Debye temperature: theory against experiment

YBCO (Ba2YCu3O7). Calculations give 447 K with r2SCAN+D4, 442 K with r²SCAN, 404 K with GGA-PBE, 436 K with revTPSS, 437 K with r2SCAN+U, 433 K with GGA-PBEsol, 377 K with BLYP and 453 K with DFT-LDA. In the lab it is 410 K (ceramic, calorimetric, low-temperature specific heat), 440 K (specific heat), 392 K (single crystal, calorimetric, superconducting crystal with Tc 89 K, specific heat) and 371 K (calorimetric, C/T vs T^2 fit, T^2 = 0.16-36 K^2, sample with double transition, Schottky part omitted, low-temperature specific heat).

Ru2Ge3 (Pbcn). Calculations give 451 K with r²SCAN. In the lab it is 435 K (room-temperature modification, 1.5 to 5 K, calorimetric, heat capacity).

gray As (R-3m). Calculations give 305.3 K with GGA-PBEsol, 265 K with r2SCAN+rVV10 and 294.6 K with PET-OMAD-S (machine-learned potential). Experiment gives 285 K (approximate value), 280.5 K, 275 K (rhombohedral, 298 K, calorimetric) and 282 K (compiled low-temperature limit).

hcp Tm (P63/mmc). Calculations give 197 K with GGA-PBEsol, 193 K with optB88-vdW, 200 K with r²SCAN, 194 K with DFT-LDA, 200 K with MS2, 193 K with GGA-PBE, 198 K with OFR2 and 186 K with BLYP. Experiment gives 200 K and 191 K (298 K, from elastic constants).

NaCl-type TmSb. Calculations give 248 K with r2SCAN+rVV10. Experiment gives 237 K.

tetragonal Mo5Si3 (I4/mcm). Calculations give 547 K with r²SCAN. In the lab it is 521 K.

Ni2ZrSn (Fm-3m). Calculations give 312 K with vdW-DF3-opt2, 328 K with AM05, 329 K with r²SCAN, 328.7 K with GGA-PBEsol, 354 K with HSE, 344 K with PBE0, 306 K with GGA-PBE and 328 K with DFT-LDA. In the lab it is 318 K (calorimetric, low-temperature specific heat).

ZrRuP (Pnma). Calculations give 504 K with r²SCAN. Experiment gives 454 K (calorimetric, low-temperature specific heat).

UIn3 (Pm-3m). Calculations give 167.8 K with SevenNet-0 (machine-learned potential), 240 K with r²SCAN and 249.5 K with GGA-PBEsol. In the lab it is 174 K (AuCu3 type, powder, 0 K, calorimetric, approximate, not corrected for antiferromagnetic contribution, low-temperature specific heat).

Sr2RhO4 (I41/acd). Calculations give 437 K with r²SCAN. Measurements give 440 K (roughly, from the low-temperature heat capacity, on a single crystal).

KNi2Se2 (I4/mmm). Calculations give 241.8 K with GGA-PBEsol. In the lab it is 211 K (ThCr2Si2-type tetragonal, powder, calorimetric, specific heat).

β-pyrochlore RbOs2O6. Calculations give 438 K with vdW-DF2, 469 K with GGA-PBEsol, 463 K with revTPSS, 461 K with GGA-PBE, 460 K with optB88-vdW, 474 K with DFT-LDA, 466 K with r²SCAN and 464 K with optB86b-vdW. Measurements give 230 K (beta-pyrochlore, powder, 1 K, calorimetric, specific heat).